Computed values

[PBEsol] ZrGaSn2 [I4/mmm]: volume = 21.1 Å³ per atom
[HSE06] Sc2Ag2Cu2InGa [P-4m2], 2 + 2 superlattice: volume = 17.2 Å³ per atom
[PBEsol] BaSrNi2Zn2Si4 [C222]: volume = 17.6 Å³ per atom
[HSE12] Cr₄BC [P4/mbm], 2 + 2 superlattice: volume = 8.8 Å³ per atom
[r²SCAN] GdGa₂ [P6/mmm]: volume = 21.3 Å³ per atom [experimental value: volume = 21.30 Å³/atom (diffraction)]
[r²SCAN] Cd2Ti4SiC [P2/m], 1 + 1 superlattice: volume = 17.1 Å³ per atom
[r²SCAN] MoWB [P4/nbm], 2 + 2 superlattice: volume = 12.2 Å³ per atom
[HISS] HfZrTiAlN [Amm2], 1 + 1 superlattice: volume = 15.8 Å³ per atom
[r²SCAN] Ce₂Se₂BrCl [P4̄m2], 1 + 1 superlattice: volume = 25.8 Å³ per atom
[r2SCAN+D3(BJ)] VWIr₄ [P2/m], 1 + 1 superlattice: volume = 14.1 Å³ per atom
[MACE-MPA-0 (machine-learned potential)] In₈BiSb [P3̄m1], 2 + 2 superlattice: volume = 28.2 Å³ per atom
[PBEsol] Rh6IrPt [P4/mmm], 1 + 1 superlattice: volume = 13.7 Å³ per atom
[MACE-MPA-0 (machine-learned potential)] BaMgCoGa2 [P4/mmm]: volume = 22.5 Å³ per atom
[r²SCAN] In2Ga2AsPSb2 [P2], 1 + 1 superlattice: volume = 27.9 Å³ per atom
[PET-MAD-S 1.6 (machine-learned potential)] LaCuAuGaGe [Imm2], 3 + 3 superlattice: volume = 19.3 Å³ per atom
[PBEsol] NiPtAuZn [P4/mmm], 2 + 2 superlattice: volume = 13.8 Å³ per atom
[HSE06] ceria (cerium dioxide) [Fm3̄m]: volume = 13.1 Å³ per atom [experimental value: volume = 13.20 Å³/atom (diffraction)]
[PBEsol] HfTiV6 [P4mm], 1 + 1 superlattice: volume = 14.4 Å³ per atom
[PBEsol] TiTcPdAl [F4̄3m]: volume = 14.2 Å³ per atom
[PET-MAD-S 1.6 (machine-learned potential)] SrInBi₂ [P4/mmm]: volume = 31.2 Å³ per atom
[r2SCAN+D3(BJ)] TaPtSe₄ [P3̄m1], 1 + 1 superlattice: volume = 22.3 Å³ per atom
[PET-MAD-S 1.6 (machine-learned potential)] Y₃GaN [Pm3̄m]: volume = 21.5 Å³ per atom
[PBEsol] magnesium sesquicarbide [C2/m]: volume = 10.8 Å³ per atom
[HSE06] Zn₂SeS [P4/mmm], 1 + 1 superlattice: volume = 17.7 Å³ per atom
[r²SCAN] Ba₂ZrTiO₆ [P4mm], 1 + 1 superlattice: volume = 14.0 Å³ per atom
[PBEsol] VCrB2 [Amm2], 3 + 3 superlattice: volume = 8.5 Å³ per atom
[r²SCAN] Cd₂SeS [P3m1], 3 + 3 superlattice: volume = 27.2 Å³ per atom
[PET-OMAD-S (machine-learned potential)] Al₂SeS [Cmme], 2 + 2 superlattice: volume = 18.4 Å³ per atom
[PBEsol] lead(IV) sulfide [I4/mcm]: volume = 22.9 Å³ per atom
[PBEsol] Hf3Ti3Te4Se2 [R32], 2 + 2 superlattice: volume = 20.3 Å³ per atom
[r2SCAN+rVV10] CsTlPdSe₂ [Imm2]: volume = 29.6 Å³ per atom
[PBEsol] SrNiS₃ [P6₃/mmc]: volume = 19.2 Å³ per atom